{"formula": "Cd7STe6", "sg": "R3m", "case": "Al at the Cd position (site 5 of 7), 1 out of 21", "xc": "PBEsol+D3(BJ)", "theoretical largest gap near EF [eV]": 0.275, "theoretical E_LUMO − E_HOMO [eV]": 0.000}
{"formula": "RbTlIn2Cl4", "sg": "P2/m", "xc": "RS-DDH", "theoretical largest gap near EF [eV]": 3.765, "theoretical E_LUMO − E_HOMO [eV]": 3.765}
{"formula": "MgCd3Se4", "sg": "P3m1", "xc": "HSE06", "theoretical largest gap near EF [eV]": 1.905, "theoretical E_LUMO − E_HOMO [eV]": 1.905}
{"formula": "Zn3Rb6PTe5", "sg": "P-1", "case": "long dopant–dopant distance", "xc": "r2SCAN+D3(BJ)", "theoretical largest gap near EF [eV]": 1.485, "theoretical E_LUMO − E_HOMO [eV]": 0.521}
{"formula": "Cu3Na2KP2", "sg": "R-3m", "case": "neutral P vacancy, 32-site supercell", "xc": "LDA", "theoretical largest gap near EF [eV]": 0.596, "theoretical E_LUMO − E_HOMO [eV]": 0.000}
{"formula": "AsS2", "sg": "P21", "case": "Te at the S position (site 6 of 8), dopant: Te, 3.12%", "xc": "LDA", "theoretical largest gap near EF [eV]": 0.839, "theoretical E_LUMO − E_HOMO [eV]": 0.839}
{"formula": "hexagonal perovskite Ta4Ba5O15", "xc": "DD-r2SCANH", "theoretical largest gap near EF [eV]": 5.413, "theoretical E_LUMO − E_HOMO [eV]": 5.413, "measured": "optical gap = 3.97 eV (hexagonal layered perovskite, powder, 298 K, UV-vis diffuse reflectance)"}
{"formula": "SiGe2N4", "sg": "P21/m", "case": "B at the Ge position (site 2 of 2), 1 out of 8", "xc": "HSE06", "theoretical largest gap near EF [eV]": 3.610, "theoretical E_LUMO − E_HOMO [eV]": 0.166, "total spin magnetic moment of the cell [μ_B]": 1, "largest on-site spin moment [μ_B]": 0.423}
{"formula": "sphalerite ZnSe", "case": "C at the Se position, dopant: C, 25%", "xc": "vdW-DF-cx", "theoretical largest gap near EF [eV]": 1.630, "theoretical E_LUMO − E_HOMO [eV]": 0.000, "measured": "undoped ZnSe (zincblende, F-43m): band gap = 2.7 eV (298 K)"}
{"formula": "clinopyroxene MgGeO3", "sg": "C2/c", "xc": "MS0", "theoretical largest gap near EF [eV]": 3.310, "theoretical E_LUMO − E_HOMO [eV]": 3.310, "measured": "MgGeO3 (Pbca): optical gap = 5.68 eV (polycrystal, 295 K, diffuse reflectance)"}
{"formula": "Sc2PbZrO6", "sg": "Pmn21", "case": "neutral Pb vacancy, 40-atom cell", "xc": "r2SCAN+SOC", "theoretical largest gap near EF [eV]": 2.791, "theoretical E_LUMO − E_HOMO [eV]": 0.619}
{"formula": "chalcopyrite AlCuS2", "case": "Zr at the Al position, 1 out of 10", "xc": "DD-r2SCANH", "remark": "doubtful", "theoretical largest gap near EF [eV]": 1.962, "measured": "undoped AlCuS2 (I-42d): band gap = 3.5 eV (optical absorption and thermoreflectance)"}
{"formula": "B-Nb2O5", "case": "Lu at the Nb position, 1 out of 8", "xc": "vdW-DF", "theoretical largest gap near EF [eV]": 2.163, "theoretical E_LUMO − E_HOMO [eV]": 0.000, "measured": "Nb2O5 (phase not stated): band gap = 3.4 eV (n-type)"}
{"formula": "AlTlF4", "sg": "C2/c", "case": "neutral F vacancy (2-fold site), 24-site supercell", "xc": "HSE06", "theoretical largest gap near EF [eV]": 3.479, "theoretical E_LUMO − E_HOMO [eV]": 0.873, "total spin magnetic moment of the cell [μ_B]": 1, "largest on-site spin moment [μ_B]": 0.033}
{"formula": "Zn2SnMgO4", "sg": "Pmm2", "xc": "DSH", "theoretical largest gap near EF [eV]": 2.420, "theoretical E_LUMO − E_HOMO [eV]": 2.420}
{"formula": "Zn3HgTe4", "sg": "Pmn21", "case": "S at the Te position (site 1 of 3), 1 out of 16", "xc": "evGW@r2SCAN", "theoretical largest gap near EF [eV]": 1.683, "theoretical E_LUMO − E_HOMO [eV]": 1.683}
{"formula": "MnO2", "sg": "Fd-3m", "case": "neutral Mn vacancy, 24-site supercell", "xc": "HSE06", "remark": "not the ground state", "theoretical largest gap near EF [eV]": 1.240, "theoretical E_LUMO − E_HOMO [eV]": 0.469, "total spin magnetic moment of the cell [μ_B]": 17, "largest on-site spin moment [μ_B]": 2.859, "measured": "undoped MnO2 (pyrolusite, P42/mnm): band gap = 0.25 eV"}
{"formula": "Ti3HfMg2O10", "sg": "Cm", "case": "neutral O vacancy (site 4 of 10), 48-site supercell", "xc": "r2SCAN+D3(BJ)-ATM", "theoretical largest gap near EF [eV]": 2.701, "theoretical E_LUMO − E_HOMO [eV]": 0.590}
{"formula": "Pt3Na3K3SbTe5", "sg": "Cm", "case": "short dopant–dopant distance", "xc": "HISS", "theoretical largest gap near EF [eV]": 1.055, "theoretical E_LUMO − E_HOMO [eV]": 1.055}
{"formula": "BeSe", "sg": "P-3m1", "case": "As substituting for Se, 1 in 18", "xc": "r2SCAN+D3(BJ)", "remark": "doubtful: the moment doesn't fit the electron count, so bands are partly filled on this k-mesh", "theoretical largest gap near EF [eV]": 2.954, "theoretical E_LUMO − E_HOMO [eV]": 0.000, "measured": "undoped BeSe (F-43m): band gap = 4.0 eV"}
{"formula": "AlN", "sg": "F-43m", "case": "Zn substituting for Al, 1 in 27", "xc": "r2SCAN", "theoretical largest gap near EF [eV]": 3.508, "theoretical E_LUMO − E_HOMO [eV]": 0.000, "measured": "undoped AlN (zinc blende, F-43m): band gap = 5.34 eV (indirect)"}
{"formula": "CdPb2S2Se", "sg": "P1", "case": "Te at the Se position, 1 out of 5", "xc": "HSE06", "theoretical largest gap near EF [eV]": 1.528, "theoretical E_LUMO − E_HOMO [eV]": 1.528}
{"formula": "AuSbS2", "sg": "P-1", "xc": "PBEsol", "theoretical largest gap near EF [eV]": 0.480, "theoretical E_LUMO − E_HOMO [eV]": 0.480}
{"formula": "Mg2WO5", "sg": "Cmcm", "case": "N substituting for O (3-fold site), 1 in 30", "xc": "r2SCAN+D3(BJ)-ATM", "theoretical largest gap near EF [eV]": 2.013, "theoretical E_LUMO − E_HOMO [eV]": 2.013}